K2MnCl6 (Fm-3m): calculated and measured properties

### Lattice constant a
| source | value | notes |
|---|---|---|
| measured | 9.645 Å | diffraction |
| r2SCAN | 9.674 Å | calculated |

### Volume
| source | value | notes |
|---|---|---|
| measured | 24.92 Å³/atom | diffraction |
| PET-OMat-S (machine-learned potential) | 26.93 Å³/atom | calculated |
| r2SCAN+U+rVV10 | 24.37 Å³/atom | calculated |
| PBE | 27 Å³/atom | calculated |
| r2SCAN | 25.32 Å³/atom | calculated |
| PBEsol | 24.46 Å³/atom | calculated |
| r2SCAN+U | 25.43 Å³/atom | calculated |
| r2SCAN+rVV10 | 24.26 Å³/atom | calculated |
| N12 | 25.74 Å³/atom | calculated |
| HSE06 | 26.48 Å³/atom | calculated |

### Density
| source | value | notes |
|---|---|---|
| measured | 2.56 g/cm³ | K2PtCl6 type, powder, X-ray density |
| r2SCAN+U | 2.51 g/cm³ | calculated |
| PBE | 2.36 g/cm³ | calculated |
| r2SCAN+rVV10 | 2.63 g/cm³ | calculated |
| HSE06 | 2.41 g/cm³ | calculated |
| r2SCAN | 2.52 g/cm³ | calculated |
| r2SCAN+U+rVV10 | 2.62 g/cm³ | calculated |

### Curie-Weiss temperature
| source | value | notes |
|---|---|---|
| measured | -30 K | K2PtCl6 type, powder, fit 63 to 295 K, magnetic susceptibility |
| measured | -35 K | K2PtCl6 type, powder, magnetic susceptibility |
| r2SCAN+U fit to orders | -22 K | calculated |
| r2SCAN+U | -22 K | calculated |
| r2SCAN linear response | -28 K | calculated |
| r2SCAN+U+rVV10 fit to orders | -28 K | calculated |